Calculations on Tb<sub>3</sub>Ni<sub>2</sub>Tl<sub>2</sub>P<sub>4</sub> (P-3m1) with PBE yield a formation energy of -0.9 eV per atom.
With LAK, we obtain for HfSnO<sub>4</sub> (Cmmm) (+1.6% biaxial strain in the (001) plane) a calculated smallest direct gap of 3.226 eV.
With PBEsol, we obtain for niobium mononitride (Fm-3m) (remark: doubtful) a density of states within about 0.2 eV of the Fermi level of 0.436 states/eV per atom.
With PBE, we obtain for La<sub>2</sub>ScAlO<sub>6</sub> (I4/m) (+1% biaxial strain in the (001) plane) an energy relative to the unstrained cell of 2.181 meV/atom and a mean in-plane stress, positive in tension of 2.788 GPa.
Calculations on pyrite-type platinum diphosphide with PET-OMAD-S (machine-learned potential) yield a shear modulus (Hill average) of 98.80 GPa, a Young's modulus (Hill average) of 248.6 GPa, an elastic constant C11 of 359.8 GPa, an elastic constant C12 of 77.03 GPa, an elastic constant C44 of 77.47 GPa and a Poisson's ratio (Hill average) of 0.258.
Calculations on Pb<sub>2</sub>AlTaO<sub>6</sub> (P4/mmm) (+1% biaxial strain in the (001) plane) with PBE yield a volume of 13 Å³ per atom.
Calculations on Al<sub>4</sub>NAs<sub>3</sub> (R3m) with PBE yield a density of 3.586 g/cm³, a mean distance to the nearest neighbour of 2.261 Å, a lattice constant a of 3.838 Å, a lattice constant c of 37.76 Å and a mean distance from the Al site to its first shell of neighbours of 2.346 Å.
With PBEsol, we obtain for CuInSSe (R3m) (-0.5% uniaxial strain along [11-20]) a calculated band gap of 0.0 eV. When unstrained CuInSSe (alloy, I-42d) is measured, the band gap is 1.2 eV.
With PET-OMAD-S (machine-learned potential), we obtain for an ultrathin sheet of BiSbSeTe<sub>2</sub> (-1% biaxial strain in its plane) (remark: without LO-TO splitting) a highest zone-center phonon of 187 cm⁻¹.
Calculations on a sheet of CrPO4 with HSE06 yield an ionization energy of 9.2 eV.
With RPBE, we obtain for LiAgTa<sub>2</sub>O<sub>6</sub> (R32) (remark: doubtful: it includes the strain energy of another functional's geometry) a formation energy of -2.2 eV per atom.
With PBEsol, we obtain for PbSi3CGe3 (R3m) (at 1.5 GPa) a density of states within about 0.2 eV of the Fermi level of 0.263 states/eV per atom.